Calculated properties

[r2SCAN] cubic PtInAl [F-43m], +3.6% (001) biaxial strain: density of electronic states g(E) within roughly 0.2 eV on either side of the Fermi level = 0.379 states/eV per atom, average Fermi velocity = 10.90 10⁵ m/s, E(ε) − E(0) = 21.79 meV atom⁻¹, mean in-plane stress σ∥ (positive = tensile) = 5.198 GPa
[vdW-DF-cx] monoclinic ordered Hf0.5Ti0.5N [C2/m]: density of electronic states g(E) within roughly 0.2 eV on either side of the Fermi level = 0.325 states/eV per atom
[PBE] tetragonal KLaIrO4 [I4mm]: density of electronic states g(E) within roughly 0.2 eV on either side of the Fermi level = 0.548 states/eV per atom
[PBE] orthorhombic PtNiSi2 [Pmn21], under uniaxial strain of +1.5% in the [010] direction, other dimensions fixed: density of electronic states g(E) within roughly 0.2 eV on either side of the Fermi level = 0.274 states/eV per atom
[WC] monoclinic CoNiGeSi [Pm]: density of electronic states g(E) within roughly 0.2 eV on either side of the Fermi level = 0.370 states/eV per atom
[MS2] cubic Mn3Ge [Pm-3m]: density of electronic states g(E) within roughly 0.2 eV on either side of the Fermi level = 1.160 states/eV per atom, average Fermi velocity = 1.843 10⁵ m/s, spin polarisation of the electronic states near the Fermi level = 13.37 %, largest on-site spin moment = 1.976 μ_B [experiment: ordered moment = 0.87 μB (powder, for Mn, saturation magnetisation per Mn)]
[LDA] monoclinic Ag3CuNi2Sn2 [Pm]: density of electronic states g(E) within roughly 0.2 eV on either side of the Fermi level = 0.441 states/eV per atom
[LDA (VWN)] trigonal TiSnTaS6 [P3m1], under biaxial strain of +2% in the (0001) plane, other dimensions fixed: density of electronic states g(E) within roughly 0.2 eV on either side of the Fermi level = 0.331 states/eV per atom
[PW91] tetragonal CuSe [P4/nmm]: density of electronic states g(E) within roughly 0.2 eV on either side of the Fermi level = 0.679 states/eV per atom, average Fermi velocity = 4.759 10⁵ m/s
[r2SCAN] orthorhombic Co2NiSi6 [Immm]: density of electronic states g(E) within roughly 0.2 eV on either side of the Fermi level = 0.207 states/eV per atom
[PBEsol] hexagonal Mn6GaSn [P-6m2]: density of electronic states g(E) within roughly 0.2 eV on either side of the Fermi level = 1.415 states/eV per atom, spin polarisation of the electronic states near the Fermi level = 46.91 %, largest on-site spin moment = 1.436 μ_B
[r2SCAN] hcp Sc: density of electronic states g(E) within roughly 0.2 eV on either side of the Fermi level = 1.927 states/eV per atom, average Fermi velocity = 2.372 10⁵ m/s
[revTPSS] rhombohedral MoNbSi2 [R-3m]: density of electronic states g(E) within roughly 0.2 eV on either side of the Fermi level = 0.879 states/eV per atom, average Fermi velocity = 3.969 10⁵ m/s
[PBE+D3(BJ)] rhombohedral ordered InSb0.8As0.2 [R3m], at the lattice parameters of Ga5Sb4As (remark: doubtful): density of electronic states g(E) within roughly 0.2 eV on either side of the Fermi level = 0.024 states/eV per atom
[PBE] cubic Ni4N [P-43m]: density of electronic states g(E) within roughly 0.2 eV on either side of the Fermi level = 0.932 states/eV per atom
[LDA] hexagonal NbReS2Se2 [P-6m2], +2% uniaxial strain parallel to [1-100]: density of electronic states g(E) within roughly 0.2 eV on either side of the Fermi level = 0.710 states/eV per atom